DFT results

Within r²SCAN, AgGeIrO6 (C2/c) is found to have a volume of 12 Å³/atom.
La2CuCoO6 (P21/c) was studied in r2SCAN+U, where its volume equals 12 Å³/atom.
KGdMgSe3 (Cmcm) was studied in r2SCAN+rVV10, where its volume equals 28 Å³/atom.
Within r2SCAN+rVV10, K4Np3S8 (R-3m) is found to have a volume of 30 Å³/atom.
ScInVCl6 (P-31c) was studied in r2SCAN+U+rVV10, where its volume equals 28 Å³/atom.
AgBi(SO4)2 (R-3) was studied in r²SCAN, where its volume equals 13 Å³/atom.
Sr2MnAmO6 (Fm-3m) was studied in r2SCAN+U, where its volume equals 13 Å³/atom.
Within r²SCAN, SrPdAlSi2 (I-4m2) is found to have a volume of 19 Å³/atom.
Within r²SCAN, Sc4GaSbN (Cmcm) is found to have a volume of 19 Å³/atom.
Sr2Pd3Bi (R-3m) was studied in r²SCAN, where its volume equals 23 Å³/atom.
Within r²SCAN, CuAg4Ga7 (P-3m1) is found to have a volume of 17 Å³/atom.
Within r2SCAN+rVV10, Pb3O2Br2 (Pnma) is found to have a volume of 25 Å³/atom. As measured, it has a volume of 25.20 Å³/atom (diffraction).
Sc3Ru2Al (P4/mmm) was studied in r²SCAN, where its volume equals 17 Å³/atom.
Mg3Cu2 (P4/mbm) was studied in r²SCAN, where its volume equals 17 Å³/atom.
LiAgTiF6 (P-31c) was studied in r²SCAN, where its volume equals 13 Å³/atom.
Within r²SCAN, Ni2PtSe4 (P-1) is found to have a volume of 18 Å³/atom.